Calculated properties

HSE06 predicts that GaInS2 [R3m] (on the lattice of ScInS2) has a nearest-neighbor distance averaged over all atoms of 2.601 Å and a ⟨d⟩ from the Ga site to its 6 NNs of 2.535 Å.
revM06 gives ordered Mg0.5Hg0.5S [P-4m2] a calculated smallest direct gap of 3.573 eV.
vdW-DF3-opt2 predicts that AgCuAu6Sc4 [I4mm] has an E_f of -0.7 eV atom⁻¹.
r2SCAN gives ZnHgCdS3 [Pmm2] (remark: without LO-TO splitting) a highest optical phonon frequency at Γ of 315 cm^-1.
PBEsol+DMFT gives D03 Fe3Ge (+2.4% uniaxial deformation along [111]) a largest persistent d-electron local moment in the paramagnet of 2.415 μB and a largest instantaneous d-shell magnetic moment of 2.656 μB.
PBEsol gives NbInO4 [F-43m] an E_f of -2.1 eV atom⁻¹.
rVV10 predicts that OsTlOCl4 [C2/m] has an average volume per atom of 22 Å^3/atom.
LDA predicts that GaIn2La3 [P-3m1] has a N(E) within ~0.2 eV of EF of 0.670 states/eV per atom.
MACE-MPA-0 (machine-learned potential) predicts that ScCuTe2 [R3m] (remark: without LO-TO splitting) has a highest optical phonon frequency at Γ of 216 cm^-1.
HSE06+D3(BJ) gives α-AuO2F6 (at p = 1 GPa) a min. optical phonon freq. at Γ (imag. as negative) of 67.19 cm^-1.
HSE06 predicts that PbSn2Si [P3m1] (at p = 3 GPa) has a N(E) within ~0.2 eV of EF of 0.103 states/eV per atom.
BEEF-vdW predicts that Ga2Ag2Y [Fmmm] has a N(E) within ~0.4 eV of EF of 0.561 states/eV per atom.
PET-MAD-S 1.6 (machine-learned potential) gives ordered Sn0.25Si0.5Ge0.25 [Cm] an average volume per atom of 24 Å^3/atom.
PBEsol gives Y3AlSb4 [R3m] (remark: without LO-TO splitting) a highest optical phonon frequency at Γ of 295 cm^-1.
PET-MAD-S 1.6 (machine-learned potential) gives zircon-type VLuO4 [I41/amd] (+2.4% uniaxial deformation along [001]) an E_strain of 5.485 meV per atom and a uniaxial stress (+ tensile, − compressive) of 5.564 GPa.
SevenNet-0+D3(BJ) (machine-learned potential) predicts that BaSe2O6 [R3] has a VRH shear modulus G of 3.16 GPa, an aggregate Young's modulus Y (VRH) of 8.48 GPa, a C11 of 17.23 GPa, a C12 of 9.23 GPa, a C13 of 1.27 GPa and a C33 of 22.70 GPa.
PBEsol gives InAlO3 [R3m] a min. optical phonon freq. at Γ (imag. as negative) of 179.3 cm^-1, a direction-averaged optical dielectric constant of 4.011, a n∞ (orientational average) of 2.003 and a birefringence (ne − no) of -0.066.
LAK predicts that TiFeNiAl [F-43m] (+3% biaxial strain in the (001) plane) has a net spin moment of 0.2 Bohr magnetons per atom.
MS0 gives InZnLa4 [P4/mmm] a N(E) within ~0.2 eV of EF of 1.281 states/eV per atom.
rVV10 gives ZrHfSe3Te [P3m1] a min. optical phonon freq. at Γ (imag. as negative) of 23.02 cm^-1.
r2SCAN predicts that Ga3In2P4Sb [Imm2] (on the lattice of Ga3In2As4Sb) has a min. optical phonon freq. at Γ (imag. as negative) of 46.14 cm^-1.
r2SCAN predicts that HfGeN2O [I4mm] has an electron band mass of 0.20 m_0.
PET-OMAD-S (machine-learned potential) gives Bi2Al5AsSb2 [R3m] a min. optical phonon freq. at Γ (imag. as negative) of 29.38 cm^-1.
evGW@r2SCAN predicts that GeO [Pmn21] has a calculated smallest direct gap of 2.926 eV.
PBEsol predicts that Nb2VMo [Fm-3m] (remark: without LO-TO splitting) has a highest optical phonon frequency at Γ of 259 cm^-1.
GW (G₀W₀@HSE06) gives RbSr2TaO5 [Immm] a calculated E_gap of 5.7 eV.
HSE06 predicts that WGe5C6 [C222] (fixed WSi5C6 cell) has a N(E) within ~0.4 eV of EF of 0.269 states/eV per atom.
HSE06 predicts that LiNaSO4 [I-4] has an E_f of -1.9 eV atom⁻¹.
HSE03 predicts that hexagonal MoP ((11-20)-plane biaxial strain: -1.5%) has a calculated E_gap of 0.0 eV. When unstrained MoP (P-6m2) is measured, the band gap is 0 eV (a metal, no gap).
r2SCAN predicts that AgYO2 [P63/mmc] has a calculated smallest direct gap of 2.181 eV.
PET-OMat-S (machine-learned potential) gives ordered Hf1.5Ti0.5Rh [P4mm] (remark: without LO-TO splitting) a highest optical phonon frequency at Γ of 253 cm^-1.
r2SCAN predicts that InScGaY2N5 [Cm] has a total (electronic + ionic) dielectric constant of 12.